First-principles data

Calculations on trigonal LiInMo3O8 (P3m1, No. 156) with r2SCAN+U yield a volume of 11.0 Å³/atom. Calculations on rhombohedral MnPdF6 (R-3, No. 148) with r2SCAN+U yield a volume of 12.6 Å³/atom. As measured, CaSnSiO5 (C2/c) has a volume of 12.17 Å³/atom (diffraction). Calculations on CaSnSiO5 (C2/c) with r²SCAN yield a volume of 12.2 Å³/atom. With r2SCAN+rVV10, we obtain for rhombohedral CaPb2Br6 (R-3m, No. 166) a volume of 34.1 Å³/atom. In the lab, CaZn2Ge2 (I4/mmm) shows a volume of 19.23 Å³/atom (diffraction). With GGA-PBE, we obtain for tetragonal CaZn2Ge2 (I4/mmm, No. 139) a volume of 19.9 Å³/atom. Calculations on tetragonal Th3SiAs2 (P4/nmm, No. 129) with GGA-PBE yield a volume of 27.3 Å³/atom. Calculations on monoclinic ZrI2Cl2 (P2/m, No. 10) with GGA-PBE yield a volume of 42.2 Å³/atom. With r²SCAN, we obtain for gamma-TiAl (P4/mmm) a volume of 16.1 Å³/atom. With r²SCAN, we obtain for orthorhombic Sr3N2Te (Pnma, No. 62) a volume of 25.0 Å³/atom. With r2SCAN+U+rVV10, we obtain for WMoCl6 (P-31m) a volume of 25.4 Å³/atom. Calculations on tetragonal SmBiO (P4/nmm, No. 129) with r²SCAN yield a volume of 22.8 Å³/atom. With r²SCAN, we obtain for CeMgOs2B8 (Amm2) a volume of 10.1 Å³/atom. Calculations on orthorhombic BaInBi2 (Imm2, No. 44) with GGA-PBE yield a volume of 36.2 Å³/atom. Calculations on SrPdGe (Pnma) with r²SCAN yield a volume of 21.9 Å³/atom. Calculations on rhombohedral LuSc2Hf6 (R3m, No. 160) with r²SCAN yield a volume of 23.5 Å³/atom. Calculations on Ba4LaSbTe4 (R3m) with r2SCAN+rVV10 yield a volume of 41.4 Å³/atom.